PET-MAD-S 1.6 (machine-learned potential) gives ordered CuGa0.5Al0.5Te2 (I-4, No. 82) an elastic stiffness constant C44 of 33.01 GPa.

Experimentally, unstrained Li2SO4 (P21/c) has a volume of 11.70 Å³/atom (diffraction). r²SCAN gives monoclinic Li2SO4 (ε_[010] = -2.25%, uniaxial) a mean atomic volume of 11.6 A^3/atom.